First-principles data

According to r2SCAN meta-GGA, Cd3HgSTe3 (P3m1) (-1.5% uniaxial strain along [11-20]) has a lattice parameter a of 4.531 Å, a lattice parameter c of 14.82 Å, a theoretical density of 6.073 g/cm^3, an average nearest-neighbor distance of 2.722 Å, a min. Hg–1NN distance of 2.809 Å and a longest Hg bond length in the first coordination shell of 2.828 Å.
At the r2SCAN meta-GGA level, Co4Si (I4/m) shows a lattice parameter a of 5.486 Å, a lattice parameter c of 3.596 Å, a theoretical density of 8.097 g/cm^3, an average nearest-neighbor distance of 2.432 Å, a min. Co–1NN distance of 2.432 Å and a longest Co bond length in the first coordination shell of 2.512 Å.
According to r2SCAN meta-GGA, CsTlIn2I4 (P2/m) has a lattice parameter a of 8.830 Å, a unit-cell edge length b of 5.089 Å, a lattice parameter c of 8.846 Å, a theoretical density of 4.757 g/cm^3, an average nearest-neighbor distance of 3.540 Å and a conventional-cell β of 109.3 °.
At the r2SCAN meta-GGA level, MgAu2ZnAl (P3m1) shows a lattice parameter a of 4.462 Å, a lattice parameter c of 5.216 Å, a theoretical density of 9.428 g/cm^3 and an average nearest-neighbor distance of 2.555 Å.
At the r2SCAN meta-GGA level, Sn7Ge (Cm) (pressurized to 2 GPa) shows a lattice parameter a of 16.72 Å, a unit-cell edge length b of 4.490 Å, a lattice parameter c of 7.779 Å, a theoretical density of 5.799 g/cm^3, an average nearest-neighbor distance of 2.718 Å and a min. Ge–1NN distance of 2.657 Å.
According to DFT (PBEsol), Fe3GaAl2 (P4/mmm) (-3.6% biaxial strain parallel to (001)) has a lattice parameter a of 2.748 Å, a lattice parameter c of 8.916 Å, a theoretical density of 7.181 g/cm^3, an average nearest-neighbor distance of 2.440 Å, a min. Ga–1NN distance of 2.445 Å and a longest Ga bond length in the first coordination shell of 2.445 Å.
According to r2SCAN meta-GGA, RbHgScF6 (P312) (+1.2% axial strain in the [11-20] direction) has a lattice parameter a of 5.887 Å, a theoretical density of 4.272 g/cm^3, an average nearest-neighbor distance of 2.148 Å, a min. Rb–1NN distance of 2.832 Å, a longest Rb bond length in the first coordination shell of 2.845 Å and an average strain perpendicular to the loading direction of -0.582 %.
In experiments on WS2 (R3m), a = 3.162, c = 18.5 Å (3R) and the density is 7.73 g/cm³ (3R). According to rev-vdW-DF2, 3R-tungsten disulfide has a lattice parameter a of 3.174 Å, a lattice parameter c of 18.54 Å, a theoretical density of 7.638 g/cm^3, an average nearest-neighbor distance of 2.417 Å, a min. S–1NN distance of 2.417 Å and a longest S bond length in the first coordination shell of 2.418 Å.
At the r2SCAN meta-GGA level, Ti2W3N5 (P-6m2) shows a lattice parameter a of 2.865 Å, a lattice parameter c of 14.01 Å, a theoretical density of 11.96 g/cm^3 and an average nearest-neighbor distance of 2.149 Å.
According to r2SCAN meta-GGA, InGa2N2As (P3m1) (pressurized to 5 GPa) has a lattice parameter a of 3.516 Å, a lattice parameter c of 8.746 Å, a theoretical density of 6.335 g/cm^3, an average nearest-neighbor distance of 2.021 Å, a min. As–1NN distance of 2.309 Å and a longest As bond length in the first coordination shell of 2.579 Å.
According to r2SCAN meta-GGA, Zr4CoPd (I422) has a lattice parameter a of 6.516 Å, a lattice parameter c of 5.423 Å, a theoretical density of 7.649 g/cm^3, an average nearest-neighbor distance of 2.763 Å and a mean nearest-neighbour (NN) distance of palladium for a coordination number of 10 of 2.773 Å.
According to r2SCAN meta-GGA, Sc2ZrPdPt2 (C2/c) has a lattice parameter a of 5.535 Å, a unit-cell edge length b of 15.11 Å, a lattice parameter c of 5.537 Å, a theoretical density of 10.01 g/cm^3, an average nearest-neighbor distance of 2.740 Å and a conventional-cell β of 103.7 °.
At the r2SCAN meta-GGA level, BaPbLu4O8 (Amm2) (-3% biaxial strain parallel to (001)) shows a lattice parameter a of 10.88 Å, a unit-cell edge length b of 3.245 Å, a lattice parameter c of 11.28 Å, a theoretical density of 9.779 g/cm^3, an average nearest-neighbor distance of 2.231 Å and a min. Pb–1NN distance of 2.410 Å.
At the r2SCAN meta-GGA level, Rb2CaThS4 (P2/m) shows a lattice parameter a of 7.219 Å, a unit-cell edge length b of 4.233 Å, a lattice parameter c of 8.028 Å, a theoretical density of 4.058 g/cm^3, an average nearest-neighbor distance of 2.942 Å and a conventional-cell β of 107.6 °.
At the r2SCAN meta-GGA level, Cd2Hg2STe3 (Pmm2) shows a lattice parameter a of 4.546 Å, a unit-cell edge length b of 4.547 Å, a lattice parameter c of 12.67 Å, a theoretical density of 6.600 g/cm^3 and an average nearest-neighbor distance of 2.744 Å.
At the r2SCAN meta-GGA level, Y2In2S (R-3m) (-1% biaxial strain parallel to (0001)) shows a lattice parameter a of 3.703 Å, a lattice parameter c of 33.09 Å, a theoretical density of 5.572 g/cm^3, an average nearest-neighbor distance of 2.750 Å, a min. Y–1NN distance of 2.705 Å and a longest Y bond length in the first coordination shell of 2.705 Å.
At the r2SCAN meta-GGA level, LaMo2Si2C (P4/mmm) (+0.8% axial strain in the [110] direction) shows a lattice parameter a of 4.246 Å, a lattice parameter c of 5.473 Å, a theoretical density of 6.715 g/cm^3, an average nearest-neighbor distance of 2.340 Å, a min. La–1NN distance of 2.737 Å and a longest La bond length in the first coordination shell of 2.737 Å.
According to DFT (PBEsol), La3RuBi (R3m) has a lattice parameter a of 7.616 Å, a lattice parameter c of 9.331 Å, a theoretical density of 7.724 g/cm^3, an average nearest-neighbor distance of 2.899 Å and a mean nearest-neighbour (NN) distance of ruthenium for a coordination number of 6 of 2.693 Å.
Experiment gives CoPtF6 (LiSbF6 type, R-3) at ambient pressure a = 5, c = 13.82 Å (powder) and a density of 6.09 g/cm³ (powder). At the r2SCAN meta-GGA level, CoPtF6 (R-3) (at 3 GPa) shows a lattice parameter a of 4.851 Å, a lattice parameter c of 13.62 Å, a theoretical density of 6.606 g/cm^3, an average nearest-neighbor distance of 1.956 Å and an avg. NN distance at the Pt site (6 neighbors) of 1.952 Å.
At the HSE06+D3 level, SbSeCl (C2/m) shows a lattice parameter a of 12.71 Å, a unit-cell edge length b of 3.942 Å, a lattice parameter c of 8.604 Å, a theoretical density of 4.633 g/cm^3, an average nearest-neighbor distance of 2.666 Å and a conventional-cell β of 128.3 °.
According to r2SCAN meta-GGA, MgLaPt2Al2 (P-3m1) has a lattice parameter a of 4.386 Å, a lattice parameter c of 7.129 Å, a theoretical density of 8.491 g/cm^3 and an average nearest-neighbor distance of 2.714 Å.
At the rVV10 level, TlTeH (P-1) shows a lattice parameter a of 4.556 Å, a unit-cell edge length b of 4.556 Å, a lattice parameter c of 9.922 Å, a theoretical density of 6.185 g/cm^3, an average nearest-neighbor distance of 2.221 Å and a min. H–1NN distance of 0.753 Å.
According to HSE06 hybrid DFT, Pb5S4Te (R-3m) has a lattice parameter a of 4.295 Å, a lattice parameter c of 52.62 Å, a theoretical density of 7.657 g/cm^3, an average nearest-neighbor distance of 3.016 Å, a min. Te–1NN distance of 3.205 Å and a longest Te bond length in the first coordination shell of 3.205 Å.
At the r2SCAN meta-GGA level, PdCo8 (I4/mmm) (+2% biaxial strain parallel to (001)) shows a lattice parameter a of 7.739 Å, a lattice parameter c of 3.459 Å, a theoretical density of 9.265 g/cm^3, an average nearest-neighbor distance of 2.459 Å, a min. Pd–1NN distance of 2.565 Å and a longest Pd bond length in the first coordination shell of 2.613 Å.
In experiments on Ag2HgI4 (P-42m), a = 6.34, c = 6.34 Å (diffraction). In experiments on Ag2HgI4 (I-4), the density is 5.93 g/cm³. According to DFT (PBEsol), Ag2HgI4 (P-42m) has a lattice parameter a of 6.347 Å, a lattice parameter c of 6.284 Å, a theoretical density of 6.060 g/cm^3 and an average nearest-neighbor distance of 2.792 Å.
At the r2SCAN meta-GGA level, Hf2Mn3Ir (R-3m) (remark: not the ground state) shows a lattice parameter a of 5.143 Å, a lattice parameter c of 12.63 Å, a theoretical density of 12.29 g/cm^3, an average nearest-neighbor distance of 2.720 Å, a min. Mn–1NN distance of 2.572 Å and a longest Mn bond length in the first coordination shell of 3.025 Å.
At the DFT (PBEsol) level, K2CaSn2S4 (C2/m) (+3.6% biaxial strain parallel to (100)) shows a lattice parameter a of 15.86 Å, a unit-cell edge length b of 4.176 Å, a lattice parameter c of 10.64 Å, a theoretical density of 2.913 g/cm^3, an average nearest-neighbor distance of 2.700 Å and a min. S–1NN distance of 2.472 Å.
At the r2SCAN meta-GGA level, Ti3GaB (Pm-3m) shows a lattice parameter a of 4.233 Å, a theoretical density of 4.906 g/cm^3, an average nearest-neighbor distance of 2.292 Å and a mean nearest-neighbour (NN) distance of boron for a coordination number of 6 of 2.117 Å.
Experimentally, CuAlS2 (I-42d) has a density of 3.45 g/cm³. According to r2SCAN meta-GGA, CuAlS2 (P-4m2) has a lattice parameter a of 3.707 Å, a lattice parameter c of 5.322 Å, a theoretical density of 3.512 g/cm^3 and an average nearest-neighbor distance of 2.276 Å.
At the DFT (PBEsol) level, In3AlP3As (Amm2) shows a lattice parameter a of 4.124 Å, a unit-cell edge length b of 8.224 Å, a lattice parameter c of 11.65 Å, a theoretical density of 4.533 g/cm^3, an average nearest-neighbor distance of 2.465 Å and a mean nearest-neighbour (NN) distance of indium for a coordination number of 4 of 2.552 Å.
At the DFT (PBEsol) level, K3PS4 (I-43m) shows a lattice parameter a of 7.541 Å, a theoretical density of 2.142 g/cm^3 and an average nearest-neighbor distance of 2.446 Å.
According to r2SCAN meta-GGA, NaRb2TlF6 (R-3) (-0.75% biaxial strain in the (0001) plane) has a lattice parameter a of 6.183 Å, a lattice parameter c of 15.29 Å, a theoretical density of 5.042 g/cm^3, an average nearest-neighbor distance of 2.329 Å, a min. Na–1NN distance of 2.232 Å and a longest Na bond length in the first coordination shell of 2.232 Å.